DFT results

Task: estimate the r²SCANh result for In5BP4Sb2 (Pm).
Answer: theoretical smallest valence-to-conduction band gap at the same k-point 0.672 eV

Q: What does mBJ give for OsAsP (P2/m, no. 10)?
A: The theoretical smallest valence-to-conduction band gap at the same k-point is 1.124 eV.

Q: What does HISS give for CFN (Pmmn, no. 59)?
A: The theoretical smallest valence-to-conduction band gap at the same k-point is 7.993 eV.

Q: What does hybrid DFT (HSE06) give for AlNi<sub>2</sub>Hf<sub>2</sub>As (I-42d, no. 122) (-1% uniaxial strain along [001])?
A: The theoretical smallest valence-to-conduction band gap at the same k-point is 0.748 eV, the hole effective mass (harmonic mean over directions) is 0.469 m_0, the strain energy is 1.097 meV per atom and the σ (uniaxial, tension positive) is -2.124 GPa.

Q: What does GW (G0W0@HSE06) give for SrGaSiH (P3m1) (-2.4% biaxial strain in the (10-10) plane)?
A: The theoretical smallest valence-to-conduction band gap at the same k-point is 1.740 eV.

Task: estimate the OFR2 result for Cd<sub>3</sub>Be<sub>2</sub>SSe<sub>4</sub> (I-4m2, no. 119) (-1.5% biaxial strain in the (001) plane).
Answer: theoretical smallest valence-to-conduction band gap at the same k-point 1.116 eV

Task: estimate the HSE06+D3(BJ) result for phenanthrene (C<sub>14</sub>H<sub>10</sub>) (at 3 GPa).
Answer: theoretical smallest valence-to-conduction band gap at the same k-point 3.338 eV

Task: estimate the HSEsol result for ZnLaMg<sub>2</sub>As<sub>3</sub> (P6<sub>3</sub>/mmc, no. 194).
Answer: theoretical smallest valence-to-conduction band gap at the same k-point 1.557 eV

Q: What does B3LYP give for AlKSe<sub>2</sub> (I4/mcm, no. 140) (-2.4% biaxial strain in the (001) plane)?
A: The theoretical smallest valence-to-conduction band gap at the same k-point is 4.461 eV and the median optical excitation energy is 7.492 eV.

Q: What does GW (G0W0@HSE06) give for Na2PtC6N6 (P-31m)?
A: The theoretical smallest valence-to-conduction band gap at the same k-point is 9.562 eV.

Task: estimate the evGW0@PBEsol result for WMoZrO<sub>8</sub> (Cm, no. 8) (+1.5% uniaxial strain along [010], other dimensions held).
Answer: theoretical smallest valence-to-conduction band gap at the same k-point 4.971 eV

Task: estimate the hybrid DFT (HSE06) result for ordered Ti<sub>0.25</sub>Zr<sub>0.75</sub>S<sub>1.5</sub>Se<sub>0.5</sub> (R-3m, no. 166).
Answer: theoretical smallest valence-to-conduction band gap at the same k-point 0.555 eV

Q: What does hybrid DFT (HSE06) give for In2HfSiO7 (Cm) (-0.8% uniaxial strain along [001])?
A: The theoretical smallest valence-to-conduction band gap at the same k-point is 4.492 eV, the strain energy is 0.236 meV per atom and the σ (uniaxial, tension positive) is -0.935 GPa.

Q: What does EV93 give for Na<sub>4</sub>TeO<sub>5</sub> (I4, no. 79)?
A: The theoretical smallest valence-to-conduction band gap at the same k-point is 2.443 eV.

Task: estimate the MS2 result for MgTiO<sub>3</sub> (magnesium titanium trioxide) (P4mm, no. 99).
Answer: theoretical smallest valence-to-conduction band gap at the same k-point 3.526 eV
In the lab, MgTiO3 (geikielite, R-3) shows a band gap of 3.7 eV.

Task: estimate the hybrid DFT (HSE06) result for Zn3N2 (R-3c).
Answer: theoretical smallest valence-to-conduction band gap at the same k-point 1.038 eV
In the lab, Zn3N2 (Ia-3) shows an optical gap of 1.28 eV (film, optical transmission).